{"formula": "CeIrAl", "sg": "Pnma", "xc": "r²SCAN", "largest atomic magnetic moment [Bohr magnetons]": 0.56, "net magnetization [T]": 0.07, "magnitude of the spin polarisation P at the Fermi energy [%]": 57}
{"formula": "LiCrV₂O₄", "sg": "Cmmm", "xc": "r2SCAN+U", "largest atomic magnetic moment [Bohr magnetons]": 2.43, "net magnetization [T]": 0.00, "energy gain of the FM state over the most stable alternative spin configuration [meV per magnetic atom]": -193}
{"formula": "LuFe2Co3", "sg": "P6/mmm", "xc": "PBE", "largest atomic magnetic moment [Bohr magnetons]": 2.50, "net magnetization [T]": 1.27, "magnitude of the spin polarisation P at the Fermi energy [%]": 41, "energy gain of the FM state over the most stable alternative spin configuration [meV per magnetic atom]": 85}
{"formula": "GdRh3Te6", "sg": "R-3", "xc": "r2SCAN+rVV10", "largest atomic magnetic moment [Bohr magnetons]": 7.02}
{"formula": "Mn₃Ti₃O₈", "sg": "P4₃2₁2", "xc": "r2SCAN+U", "remark": "the magnetic order is undecided", "largest atomic magnetic moment [Bohr magnetons]": 4.21, "net magnetization [T]": 0.22, "energy gain of the FM state over the most stable alternative spin configuration [meV per magnetic atom]": -34}
{"formula": "NaFeS₂", "sg": "I4̄2d", "xc": "r²SCAN", "largest atomic magnetic moment [Bohr magnetons]": 3.42, "net magnetization [T]": 0.00, "energy gain of the FM state over the most stable alternative spin configuration [meV per magnetic atom]": -503}
{"formula": "Ni₂VSe₄", "sg": "Cm", "xc": "r²SCAN", "largest atomic magnetic moment [Bohr magnetons]": 1.42, "net magnetization [T]": 0.13, "magnitude of the spin polarisation P at the Fermi energy [%]": 53}
{"formula": "norrishite (K₀.₅Li₀.₅MnSi₂O₆)", "xc": "r2SCAN+U", "largest atomic magnetic moment [Bohr magnetons]": 3.26, "net magnetization [T]": 0.00, "energy gain of the FM state over the most stable alternative spin configuration [meV per magnetic atom]": -60}
{"formula": "TiMo₂Al", "sg": "Fm3̄m", "xc": "r²SCAN", "largest atomic magnetic moment [Bohr magnetons]": 0.26, "net magnetization [T]": 0.18, "magnitude of the spin polarisation P at the Fermi energy [%]": 12, "energy gain of the FM state over the most stable alternative spin configuration [meV per magnetic atom]": 1.5}
{"formula": "A-site-ordered perovskite YCu₃Cr₄O₁₂", "xc": "r2SCAN+U", "largest atomic magnetic moment [Bohr magnetons]": 2.21, "net magnetization [T]": 0.00, "energy gain of the FM state over the most stable alternative spin configuration [meV per magnetic atom]": -120}
{"formula": "ZrNbTe₂I₂", "sg": "Imm2", "xc": "r2SCAN+rVV10", "largest atomic magnetic moment [Bohr magnetons]": 0.69, "net magnetization [T]": 0.00, "energy gain of the FM state over the most stable alternative spin configuration [meV per magnetic atom]": -71}
{"formula": "Li₃Mn₂(PO₄)₃", "sg": "P2₁/c", "xc": "r2SCAN+U", "remark": "the magnetic order is undecided", "largest atomic magnetic moment [Bohr magnetons]": 3.36, "net magnetization [T]": 0.00, "energy gain of the FM state over the most stable alternative spin configuration [meV per magnetic atom]": 0.0}
{"formula": "LaFeSiO5", "sg": "C2/c", "xc": "r²SCAN", "largest atomic magnetic moment [Bohr magnetons]": 3.71, "net magnetization [T]": 0.00, "energy gain of the FM state over the most stable alternative spin configuration [meV per magnetic atom]": -194}
{"formula": "Li₂CrO₃", "sg": "Cm", "xc": "r2SCAN+U", "largest atomic magnetic moment [Bohr magnetons]": 2.44, "net magnetization [T]": 0.00, "energy gain of the FM state over the most stable alternative spin configuration [meV per magnetic atom]": -30}
{"formula": "Co₅Mn₂O₈", "sg": "Immm", "xc": "r2SCAN+U", "largest atomic magnetic moment [Bohr magnetons]": 4.19, "net magnetization [T]": 0.38, "energy gain of the FM state over the most stable alternative spin configuration [meV per magnetic atom]": -57}
{"formula": "UNbO4(OH)2", "sg": "Cm", "xc": "r2SCAN+rVV10", "largest atomic magnetic moment [Bohr magnetons]": 0.86, "net magnetization [T]": 0.00, "energy gain of the FM state over the most stable alternative spin configuration [meV per magnetic atom]": -1}
{"formula": "Li₄MnFe₃O₈", "sg": "C2/m", "xc": "r2SCAN+U", "largest atomic magnetic moment [Bohr magnetons]": 3.98, "net magnetization [T]": 0.88, "energy gain of the FM state over the most stable alternative spin configuration [meV per magnetic atom]": -21}
{"formula": "CsTaVO5", "sg": "C2/m", "xc": "r²SCAN", "largest atomic magnetic moment [Bohr magnetons]": 0.68, "net magnetization [T]": 0.00, "energy gain of the FM state over the most stable alternative spin configuration [meV per magnetic atom]": -13}
{"formula": "KBaMo2O6", "sg": "F-43m", "xc": "r2SCAN+U", "largest atomic magnetic moment [Bohr magnetons]": 1.51, "net magnetization [T]": 0.00, "energy gain of the FM state over the most stable alternative spin configuration [meV per magnetic atom]": -139}
{"formula": "Ti3Al", "sg": "Fm-3m", "xc": "r²SCAN", "largest atomic magnetic moment [Bohr magnetons]": 1.37, "net magnetization [T]": 0.42, "magnitude of the spin polarisation P at the Fermi energy [%]": 39, "energy gain of the FM state over the most stable alternative spin configuration [meV per magnetic atom]": 60}
{"formula": "NaFePO4", "sg": "Pnma", "xc": "r²SCAN", "largest atomic magnetic moment [Bohr magnetons]": 3.36, "net magnetization [T]": 0.00, "energy gain of the FM state over the most stable alternative spin configuration [meV per magnetic atom]": -5}
{"formula": "LiMn₄P₃", "sg": "I4̄m2", "xc": "r2SCAN+rVV10", "largest atomic magnetic moment [Bohr magnetons]": 3.71, "net magnetization [T]": 0.00, "energy gain of the FM state over the most stable alternative spin configuration [meV per magnetic atom]": -253}
{"formula": "Mn₄Fe₆O₁₂Se", "sg": "I4̄3m", "xc": "r2SCAN+U", "largest atomic magnetic moment [Bohr magnetons]": 4.04, "net magnetization [T]": 0.00, "energy gain of the FM state over the most stable alternative spin configuration [meV per magnetic atom]": -236}
{"formula": "NiTeO₃ (nickel tellurite)", "sg": "Pnma", "xc": "r2SCAN+U", "largest atomic magnetic moment [Bohr magnetons]": 1.70, "net magnetization [T]": 0.00, "energy gain of the FM state over the most stable alternative spin configuration [meV per magnetic atom]": -24, "experimental value": "ordered moment 1.88 μB (for Ni, along b, 2.5 K, neutron powder diffraction)"}